Computed values

caesium tetraiodoferrate(III) (#88) / r²SCAN+U+rVV10 / cell volume per atom 46.9 Å3/atom; vs lab value: CsFeI4 (P21/c): volume 43.56 Å³/atom (diffraction)
LaUIr2 (R-3m) / DFT (PBE) / cell volume per atom 23.6 Å3/atom
LuLi3F6 (#163) / DFT (r2SCAN) / cell volume per atom 10.6 Å3/atom
vanadium(II) oxide (#166) / r²SCAN+U / cell volume per atom 10.1 Å3/atom; vs lab value: VO (Fm-3m): volume 8.57 Å³/atom (diffraction)
antimony(V) bromide (#194) / optB86b-vdW / cell volume per atom 36.3 Å3/atom
ZnCuKTe2 (#119) / DFT (PBE) / cell volume per atom 28.0 Å3/atom
NiFe3 (#123) / DFT (r2SCAN) / cell volume per atom 11.6 Å3/atom
NbS2Br2 (#12) / HSE06+D3 / cell volume per atom 22.9 Å3/atom
Bi7Sr2Na (#65) / DFT (r2SCAN) / cell volume per atom 32.2 Å3/atom
La2NiTiO6 (P21/m) / DFT (PBE) / cell volume per atom 12.4 Å3/atom
FeRa2GeO6 (#4) / DFT (r2SCAN) / cell volume per atom 18.1 Å3/atom
Mn2KAsS (#107) / r²SCAN+rVV10 / cell volume per atom 22.2 Å3/atom
VRb4O3Br2 (#63) / r²SCAN+U / cell volume per atom 29.9 Å3/atom
KLiMgSe2 (I-4m2) / r²SCAN+rVV10 / cell volume per atom 24.6 Å3/atom
InPt6Mn (#225) / DFT (r2SCAN) / cell volume per atom 15.6 Å3/atom
Ni3Tl2K2Cl10 (#12) / r²SCAN+U / cell volume per atom 25.1 Å3/atom